SiO2 in C2, V_O⁰ (site 4 of 5), 24-atom supercell, O-rich conditions | DFT (PBE) (remark: doubtful: it includes the strain energy of another functional's geometry) | formation energy 5.15 eV
Ca2NCl in R-3m, (11-20) surface, 10.9 Å film | DFT (PBE) | ionization potential 2.95 eV
(111)-oriented face-centered cubic Cu surface, 8.4 Å slab | r²SCAN+D3(BJ) | density of states within about 0.2 eV of the Fermi level 0.328 states/eV per atom
Si3N4, (0001) film, about 7 Å thick | HSE06@PBE | calculated smallest direct gap 3.323 eV
Zr3SiO8 in P-43m, V_Si⁰, 48 atoms per supercell, pure elements as reference | DFT (PBEsol) | formation energy 14.54 eV
TaMoSe3Te in P3m1, Sb_Te, 1 in every 4 substituted | rev-vdW-DF2 | lattice constant a 3.380 Å | lattice constant c 13.45 Å | mean distance from the doped site to its 3 nearest neighbours 2.953 Å | change in volume per atom -1.346 %
SiSn in Imm2, V_Sn⁰ (site 1 of 3), 30-atom supercell, Si-rich conditions | PET-MAD-S 1.6 (machine-learned potential) | formation energy 1.44 eV
YCu2 in Imma, (100) surface, 8.5 Å film | DFT-LDA | density of states within about 0.2 eV of the Fermi level 0.634 states/eV per atom
(11-20)-oriented Cd2AsCl surface in P3m1, 6.7 Å slab | DFT (PBEsol) | electron affinity 4.33 eV
Sr2ZrTiO6 in Fm-3m | PBE+U | volume 13.3 Å³/atom
altaite (PbTe), (001) facet, 12.9 Å slab | DFT (r2SCAN) (remark: doubtful: it includes the strain energy of another functional's geometry) | surface energy 0.19 J/m2
AlGa3O6 in R3 | HSE06@PBE | calculated widest gap near the Fermi level 5.107 eV | calculated gap between filled and empty levels 5.107 eV [observed: Al0.5Ga1.5O3 (alloy, monoclinic beta, C2/m): band gap 5.15 eV (film, XPS energy loss onset)]
Ba3In2O5F2 in I4/mmm, Pb substituting for In, 1 in 4 | vdW-DF-cx (remark: doubtful: it includes the strain energy of another functional's geometry) | substitution energy 2.27 eV
InGaAlAs3 in P3m1, (11-20) surface, 6.2 Å film | r²SCAN+rVV10 | ionization potential 5.34 eV
SnPb2S3 in Immm, (100) surface, 8.3 Å film | DFT (r2SCAN) | ionization potential 4.55 eV
(010)-oriented VSi surface in Amm2, 9.0 Å slab | CHGNet 0.3.0 (machine-learned potential) (remark: doubtful) | surface energy 1.66 J/m2